DFT-r2SCAN run on Ru4Pt2NiAl7 [P4mm], at 2 GPa finished: unit cell dimension a = 3.011 Å, c-axis lattice parameter = 20.40 Å, mass per unit volume = 9.360 g/cm^3, ⟨d_NN⟩ = 2.545 Å, shortest Al–neighbor distance in the first coordination shell = 2.477 Å, maximum first-shell Al–neighbour separation r_max = 3.170 Å
PBE+D3(BJ) run on ReSSe [P-3m1] finished: electronic DOS in a window of about ±0.2 eV centered on the Fermi energy = 0.640 states/eV per atom, shear modulus (VRH average) = 30.52 GPa, Hill-averaged Young's modulus = 77.30 GPa, c11 = 125.7 GPa, c12 = 4.48 GPa, c13 = 40.96 GPa
revTPSS run on HfWO5 [Pmc2_1], keeping the TiWO5 lattice (remark: doubtful) finished: hole conductivity effective mass (directional harmonic mean) = 4.446 m_0
PET-MAD-S 1.6+D3(BJ) (machine-learned potential) run on NaLiHfMoO6 [R3] finished: c44 = 50.53 GPa
SevenNet-l3i5 (machine-learned potential) run on YSc2GaN4 [I4/mmm] (remark: without LO-TO splitting) finished: highest Γ-point phonon frequency = 510 cm⁻¹
SCAN run on CaAl2Si2 [P-3m1] finished: electronic DOS in a window of about ±0.2 eV centered on the Fermi energy = 0.093 states/eV per atom
DFT (LDA) run on ordered Sb2Se1.5Te1.5 [Pmn2_1] (remark: doubtful: the gap is so narrow that the bands may be inverted) finished: effective mass of electrons = 0.16 m_0
WC run on Mn2OS [P-6m2], at 10 GPa finished: total magnetic moment per atom = 1.1 Bohr magnetons per atom
DFT-PBEsol run on ZnS [P63mc], -0.8% biaxial strain in the (11-20) plane finished: unit cell dimension a = 3.772 Å, c-axis lattice parameter = 49.12 Å, mass per unit volume = 4.246 g/cm^3, ⟨d_NN⟩ = 2.310 Å, shortest Zn–neighbor distance in the first coordination shell = 2.309 Å, maximum first-shell Zn–neighbour separation r_max = 2.317 Å; vs experiment: unstrained ZnS (16-layer polytype, P63mc): a = 3.82, c = 50.08 Å (diffraction); unstrained ZnS (phase not stated): density = 4.09 g/cm³ (300 K)
DFT-PBE run on In2GaAlO6 [P-6m2], -0.75% biaxial strain in the (0001) plane finished: effective mass of electrons = 0.23 m_0
PW91 run on ordered Sn0.5Si0.5O2 [P-6m2] (remark: doubtful: it includes the strain energy of another functional's geometry) finished: formation energy = -2.0 eV atom⁻¹
DFT-PBEsol run on pyrite PtP2 finished: mass per unit volume = 9.248 g/cm^3, ⟨d_NN⟩ = 2.254 Å, unit cell dimension a = 5.694 Å, P-site bond length averaged over the 4 nearest neighbours = 2.338 Å; vs experiment: density = 9.01 g/cm³, a = 5.696 Å (pyrite)
HSE06@PBE run on Zn4GeSiO8 [P3m1] finished: calculated minimum direct energy gap = 3.826 eV
LDA (VWN) run on MoAs [I4_1md] finished: electronic DOS in a window of about ±0.2 eV centered on the Fermi energy = 0.709 states/eV per atom, average electron speed at the Fermi level = 3.442 10⁵ m/s
DFT-r2SCAN run on BaS [P6_3/mmc], atoms initially in the NiAs-type arrangement finished: energy relative to the rock-salt phase = 104.0 meV per atom
AM05 run on In6As5N [P31m] (remark: doubtful: it includes the strain energy of another functional's geometry) finished: formation energy = -0.1 eV atom⁻¹
DFT-PBE run on SnSSe [P6_3mc], -1.5% (0001) biaxial strain finished: calculated minimum direct energy gap = 0.897 eV
PBE+D3 run on orthorhombic ZnGeN2 [Pna2_1] finished: effective mass of electrons = 0.17 m_0
DFT-PBE run on KTi2TaO6 [P4mm] (remark: not the ground state) finished: total magnetic moment per atom = 0.1 Bohr magnetons per atom
HSE06+D3(BJ)-ATM run on Hg2Nb2O7 pyrochlore, -0.5% (001) biaxial strain (remark: doubtful: it includes the strain energy of another functional's geometry) finished: total energy per atom referenced to zero strain = -0.689 meV per atom
PET-OMat-S (machine-learned potential) run on HfZrPtAl [F-43m] finished: shear modulus (VRH average) = 5.30 GPa, Hill-averaged Young's modulus = 15.68 GPa, c11 = 135.6 GPa, c12 = 109.5 GPa, c44 = 2.60 GPa, polycrystalline Poisson's ratio ν (Hill average) = 0.478
DFT-PBEsol run on AgAlSeS [I212121], -2% biaxial strain in the (001) plane finished: maximum first-shell Al–neighbour separation r_max = 2.387 Å, out-of-plane strain normal to (001) = 2.906 %
PET-OMAD-S (machine-learned potential) run on InGaAsSb [Ima2] finished: energy relative to the ordered Pmm2 structure = 2.391 meV per atom
PBE+U run on BaTbFe3O7 [Cmm2] finished: unit cell dimension a = 11.30 Å, b lattice parameter = 11.96 Å, c-axis lattice parameter = 5.437 Å